| crystal | symmetry | system | measured | functional | V/N [Å3/atom] |
|---|---|---|---|---|---|
| Mg3Zr2TiPd6 | Immm | - | - | PET-MAD-S 1.6 (machine-learned potential) | 17 |
| Ta₂CN | P-3m1 | - | - | HSE06 | 11 |
| LaLuCu₂O₂Se₂ | P4mm | under biaxial strain of +2% in the (100) plane | - | GGA-PBEsol | 17 |
| θ-Al2O3 | C2/m | -1% biaxial strain in the (001) plane | unstrained Al2O3 (C2/m): volume = 9.37 Å³/atom (diffraction) | GGA-PBEsol | 9 |
| AgHg2InSe4 | I-42m | - | - | r²SCAN | 29 |
| intermetallic Ta₅Nb₃Pt₄ | I4mm | - | - | HSE06 | 17 |
| K₂PbSnP₂ (potassium lead tin phosphide) | P3m1 | - | - | LAK | 32 |
| Hf₃TiP₄ (hafnium titanium phosphide) | P3m1 | - | - | GGA-PBEsol | 17 |
| B₄N₃P | Cm | under biaxial strain of -1% in the (001) plane | - | GGA-PBEsol | 7 |
| intermetallic BaAgAl₃ | I4mm | - | - | r²SCAN | 24 |
| Ca₂Cd₃Se₄Te | Cm | - | - | optB88-vdW | 26 |
| WRh | Pmma | - | - | HSE06 | 14 |
| Al₅P₄Sb | I-4 | - | - | r²SCAN | 22 |
| SiC | Cmmm | - | SiC (R3m): volume = 10.34 Å³/atom (diffraction) | rev-vdW-DF2 | 15 |
| double perovskite Ba₂InSbO₆ | - | - | - | OFR2 | 14 |
| intermetallic Pt₃In | I4/mmm | - | Pt3In (Pm-3m): volume = 15.86 Å³/atom (diffraction) | r²SCAN | 16 |